Computed values

According to RPBE, a (100) slab of ScNi₄Zn [#216] (spin polarisation off) has an electron work function of 4.40 eV.
According to PBEsol, V3S4 [P63/m] has a volume of 15.9 Å³/atom. Experiment gives V3S4 (P63/m) a volume of 16.91 Å³/atom (170 K, diffraction).
At the r2SCAN level, a (001) slab of NbCoB₂ [#62] shows an electron work function of 4.60 eV.
According to r2SCAN, CuAsSe [#62] has an incompressibility of 69 GPa.
At the r2SCAN level, a (011̄1) slab of Sc₃AgGa₂ [#164] shows a γ_surf of 1.37 J/m².
At the r2SCAN level, Th₂Mn₁₂P₇ [#174] shows a net spin moment of 0.00 μ_B/atom.
According to r2SCAN, NdNi₄Si [#65] (remark: 4f levels left out) has a calculated band-gap energy of 0.00 eV.
At the r2SCAN level, Zn₂AlO₂N [#9] shows a volume of 11.2 Å³/atom.